First-principles data

When TiRhCoSn (space group F-43m) is calculated with DFT-PBEsol (remark: not the ground state), the bulk modulus is 188 GPa.
We ran EAM (force field) on PtAgCu₂ (space group #123) (remark: doubtful: it relaxed to a cell whose proportions differ from the given one's by over 8%) and found that its bulk modulus is 132 GPa.
When PdPtNi2Si4 (space group Pm) is calculated with SevenNet-0 (machine-learned potential), the bulk modulus is 160 GPa.
We ran rVV10 on WMo2ReSe8 (space group Pm) and found that its bulk modulus is 41 GPa.
We ran MACE-MPA-0 (machine-learned potential) on Mg₃La₂YZn₆In₃ (space group #22) and found that its bulk modulus is 60 GPa.
When Ca2Cu2Ga (space group C2/c) is calculated with DFT-PBEsol, the bulk modulus is 55 GPa.
We ran DFT-PBEsol on Mn₅Fe₅Ga₂ (space group #12) (remark: doubtful) and found that its bulk modulus is 197 GPa.
When SrAlNbO5 (space group C2/c) is calculated with SevenNet-0 (machine-learned potential), the bulk modulus is 107 GPa.
When Zr₃Pt₂PdAlIn₂ (space group #38) is calculated with DFT-PBEsol, the bulk modulus is 151 GPa.
We ran PET-OMat-S (machine-learned potential) on Zr₃Zn₄In₂ (space group #12) and found that its bulk modulus is 95 GPa.
When YSc₈ (space group #139) is calculated with DFT-PBEsol, the bulk modulus is 52 GPa.
When Cu₄CrFeSn₂S₈ (space group #119) is calculated with MACE-MPA-0 (machine-learned potential), the bulk modulus is 62 GPa.
We ran DFT-PBEsol on FeCo₆Ga₅ (space group #65) and found that its bulk modulus is 204 GPa.
We ran DFT-PBEsol on BaCoGa6 (space group P4/mmm) and found that its bulk modulus is 75 GPa.
When LiNbO3-type ZnSnO3 (space group R3c) is calculated with DFT-PBEsol, the bulk modulus is 183 GPa.
When Zr₆Zn₅In (space group #71) is calculated with SevenNet-l3i5 (machine-learned potential), the bulk modulus is 105 GPa.
When ScGe (space group P21/m) is calculated with DFT-PBEsol, the bulk modulus is 98 GPa.
When URe₃O₁₂ (space group #229) is calculated with DFT-PBEsol, the bulk modulus is 216 GPa.
We ran MACE-MPA-0 (machine-learned potential) on Gd₂YZn₆Al₆ (space group #69) and found that its bulk modulus is 83 GPa.
We ran DFT-PBEsol on Co₆BSnPb (space group #216) and found that its bulk modulus is 196 GPa.
We ran MACE-MPA-0 (machine-learned potential) on BeTe (space group F-43m) and found that its bulk modulus is 66 GPa. As measured, BeTe (F-43m) has a bulk modulus of 66.8 GPa (zinc blende (B3), powder, 300 K).
When Zn4Sn2SiGeN8 (space group Pm) is calculated with PET-OMAD-S (machine-learned potential), the bulk modulus is 163 GPa.
We ran DFT-HSE06 on TiCu₂Ni₃ (space group #44) and found that its bulk modulus is 175 GPa.
We ran PET-OMat-S (machine-learned potential) on ordered AgAl₀.₅Ga₀.₅Te₂ (space group #7) and found that its bulk modulus is 37 GPa.